Simulation summary

Compound & Space group & Case & Theory & Result & experiment \\
\hline
Mn1 Sb2 Se4 & C2/m & ISPIN = 1 & rVV10 & lattice constant a 12.75 Å; lattice constant b 3.875 Å; lattice constant c 15.85 Å; density 5.834 g/cm³; mean distance to the nearest neighbour 2.570 Å & Mn1 Sb2 Se4 (C2/m): a = 13.076, b = 3.965, c = 15.236 Å (single crystal, single-crystal X-ray diffraction, on the paper's own axes) \\
Al1 C1 Ti1 W1 & P6̄m2 & pressure: 8 GPa & DFT-PBEsol & lattice constant a 2.961 Å; lattice constant c 13.38 Å; density 8.848 g/cm³; mean distance to the nearest neighbour 2.242 Å; mean distance from the Ti site to its 3 nearest neighbours 2.053 Å & - \\
In8 P7 Sb1 & Cm & - & DFT-PBE & lattice constant a 28.02 Å; lattice constant b 4.271 Å; lattice constant c 7.403 Å; density 4.730 g/cm³; mean distance to the nearest neighbour 2.592 Å; β of the conventional cell 95.05 ° & - \\
Ge1 O8 Si2 Sn1 & Pm & -0.75% (100) biaxial strain & DFT-r2SCAN & lattice constant a 4.388 Å; lattice constant b 2.842 Å; lattice constant c 8.798 Å; density 5.683 g/cm³; mean distance to the nearest neighbour 1.827 Å; shortest distance from Sn to its first shell of neighbours 1.981 Å & - \\